Task: estimate the BLYP result for the (110) surface of Mg2Si (space group Fm-3m) (11.2 Å film).
Answer: ionization energy 3.7 eV

Experimentally, undoped BiSb3Te6 (alloy, R-3m) has a band gap of 0.17 eV (FTIR absorption edge).
Task: estimate the PBE0 result for a neutral Te vacancy (VTe) (site 2 of 6) in triclinic BiSb<sub>3</sub>Te<sub>6</sub> (space group P1) (supercell of 30 atoms).
Answer: calculated widest DOS gap near the Fermi level E<sub>F</sub> 1.352 eV and calculated energy gap between occupied and unoccupied states 1.352 eV

Q: What does r2SCAN meta-GGA give for an O dopant on a N site (ON) in TiN (1 of 16 replaced)?
A: The a-axis lattice constant is 4.245 Å, the ⟨d⟩ from the doped site to its 6 NNs is 2.223 Å and the lattice volume change on a per-atom basis is 0.353 %.

Q: What does r2SCAN meta-GGA give for orthorhombic MgZnCd<sub>2</sub>O<sub>4</sub> (space group Cmc2<sub>1</sub>)?
A: The volume per atom is 14 Å^3/atom.

Task: estimate the DFT (PBEsol) result for neutral antisite Co on the Si sublattice (CoSi) in tetragonal ZrTiCoSi<sub>2</sub> (space group I-4m2) (supercell of 25 atoms).
Answer: electronic DOS in a window of about ±0.4 eV centered on the Fermi energy 0.752 states/eV per atom

Task: estimate the rVV10 result for a Ga dopant on a Zr site (GaZr) (next to 3 S and 3 Se) in triclinic ZrSSe (space group P1) (1 of 12 replaced).
Answer: a-axis lattice constant 6.545 Å, b-axis lattice constant 7.106 Å, cell parameter along the c axis 7.089 Å, ⟨d⟩ from the doped site to its 6 NNs 2.787 Å and lattice volume change on a per-atom basis -0.060 %

Task: estimate the HSE06@PBE result for a neutral Te vacancy (VTe) (next to 3 Bi) in a sheet of Bi<sub>2</sub>Sb<sub>2</sub>Se<sub>3</sub>Te<sub>3</sub> (supercell of 20 atoms).
Answer: calculated widest DOS gap near the Fermi level E<sub>F</sub> 0.552 eV and calculated energy gap between occupied and unoccupied states 0.326 eV

When bulk TaNO (P21/c) is measured, the band gap is 2.4 eV (powder, diffuse reflectance).
Task: estimate the HSE06@PBE result for a baddeleyite-type TaNO(001) slab (5.2-Å-thick slab).
Answer: calculated E<sub>g</sub> 3.1 eV

Task: estimate the DFT-LDA result for an orthorhombic ZrAs<sub>2</sub>(001) slab (space group Pnma) (18.2-Å-thick slab).
Answer: work function 4.5 eV

Q: What does PET-OMat-S (machine-learned potential) give for a Ge dopant on a P site (GeP) (site 2 of 2) in cubic Mg<sub>3</sub>P<sub>2</sub> (1 of 16 replaced)?
A: The energy of substitution is 2.2 eV.

Task: estimate the PBE+U result for a rhombohedral PtCoOSe(11-20) slab (space group R3m) (9.4-Å-thick slab).
Answer: electronic DOS in a window of about ±0.2 eV centered on the Fermi energy 0.516 states/eV per atom

Q: What does r2SCAN meta-GGA give for N substituting for O (site 1 of 2) in SrCa2Cu3O6 (space group P2/m) (1 in 12)?
A: The energy of substitution is 4.6 eV.

Q: What does DFT (PBE) give for a sheet of Hf2ZrS6 (space group C2/m) (2 layers)?
A: The ionization energy is 6.6 eV.

Q: What does r2SCAN meta-GGA give for trigonal GeSi<sub>2</sub>C<sub>2</sub>Sn (space group P3m1)?
A: The a-axis lattice constant is 3.512 Å and the cell parameter along the c axis is 8.724 Å.

Task: estimate the r2SCAN meta-GGA result for neutral interstitial O (O<sub>i</sub>) in rhombohedral KBe<sub>2</sub>BO<sub>3</sub>F<sub>2</sub> (space group R32) (supercell of 36 atoms).
Answer: maximum host-atom displacement 0.451 Å

Task: estimate the DFT (PBEsol) result for SnGeSi (space group P3m1) (remark: doubtful).
Answer: electronic DOS in a window of about ±0.2 eV centered on the Fermi energy 0.045 states/eV per atom

Q: What does DFT (PBEsol) give for monoclinic Al<sub>5</sub>PSbAs<sub>3</sub> (space group Cm)?
A: The mean separation ⟨d⟩ between arsenic and its 4 closest neighbors is 2.467 Å and the mean separation ⟨d⟩ between antimony and its 4 closest neighbors is 2.624 Å.

In the lab, YbSe (Fm-3m) shows a volume of 26.09 Å³/atom (diffraction).
Task: estimate the PET-OMat-S (machine-learned potential) result for rock-salt YbSe (space group Fm-3m).
Answer: volume per atom 23 Å^3/atom

Q: What does r2SCAN meta-GGA give for a trigonal MgZnSSe(11-20) slab (space group P3m1) (6.0-Å-thick slab)?
A: The γ<sub>surf</sub> is 0.5 J m-2.

Task: estimate the DFT (PBEsol) result for a monoclinic Co<sub>3</sub>Pd<sub>4</sub>(100) slab (space group C2/m) (5.2-Å-thick slab).
Answer: magnetic moment 1.1 μB/atom

Task: estimate the DFT (PBE) result for cubic ordered Sn<sub>0.25</sub>Si<sub>0.75</sub>C (space group P-43m).
Answer: density ρ 4.409 g cm⁻³, average distance from each atom to its closest neighbor 1.953 Å, a-axis lattice constant 4.555 Å, mean separation ⟨d⟩ between silicon and its 4 closest neighbors 1.929 Å and mean separation ⟨d⟩ between tin and its 4 closest neighbors 2.117 Å

Q: What does PET-OMat-S (machine-learned potential) give for monoclinic Al<sub>2</sub>Ga<sub>4</sub>As<sub>3</sub>I<sub>3</sub> (space group Cm) (remark: doubtful: it includes the strain energy of another functional's geometry)?
A: The formation energy from the elements is -0.2 eV per atom.

Q: What does CHGNet 0.3.0 (machine-learned potential) give for the (010) surface of In3GaP4 (space group Cm) (8.1 Å film)?
A: The γ<sub>surf</sub> is 0.2 J m-2.

Q: What does DFT (PBE) give for a monoclinic FeTi<sub>2</sub>S<sub>2</sub>Se<sub>2</sub>(001) slab (space group C2/m) (15.7-Å-thick slab) (remark: doubtful)?
A: The electronic DOS in a window of about ±0.2 eV centered on the Fermi energy is 0.532 states/eV per atom.

Task: estimate the PBE+D3(BJ) result for a Br dopant on a Se site (BrSe) in hexagonal TiSSe (space group P-6m2) (1 of 8 replaced) (remark: doubtful).
Answer: electronic DOS in a window of about ±0.4 eV centered on the Fermi energy 0.439 states/eV per atom

Q: What does r2SCAN meta-GGA give for a monoclinic HfVO<sub>4</sub>(001) slab (space group P2<sub>1</sub>/c) (5.1-Å-thick slab) (remark: doubtful: it includes the strain energy of another functional's geometry)?
A: The γ<sub>surf</sub> is 1.1 J m-2.

Q: What does DFT (PBE) give for a Ga dopant on an Al site (GaAl) in trigonal SrAl<sub>2</sub>Si<sub>2</sub> (space group P-3m1) (1 of 12 replaced)?
A: The electronic DOS in a window of about ±0.4 eV centered on the Fermi energy is 0.152 states/eV per atom.

Task: estimate the r2SCAN+D3(BJ) result for a freestanding sheet of monoclinic In<sub>6</sub>Se<sub>5</sub>S (space group Cm) (2-layer slab).
Answer: average distance from each atom to its closest neighbor 2.614 Å, thickness excluding van der Waals radii 13.79 Å and mean interlayer distance 8.422 Å

Q: What does DFT-LDA give for a monoclinic Co<sub>3</sub>Ni<sub>2</sub>Si<sub>10</sub>(001) slab (space group C2/m) (8.0-Å-thick slab)?
A: The electronic DOS in a window of about ±0.2 eV centered on the Fermi energy is 0.490 states/eV per atom.

Task: estimate the LAK result for the (0001) surface of 4H-Ge (space group P63/mmc) (20.0 Å film, hydrogen-capped).
Answer: ionization energy 4.5 eV

Q: What does r2SCAN meta-GGA give for monoclinic Mn<sub>2</sub>Fe<sub>2</sub>Co (space group C2/m)?
A: The magnetic moment is 2.0 μB/atom.

Task: estimate the LAK result for WGeSi (space group Cm).
Answer: electronic DOS in a window of about ±0.4 eV centered on the Fermi energy 0.130 states/eV per atom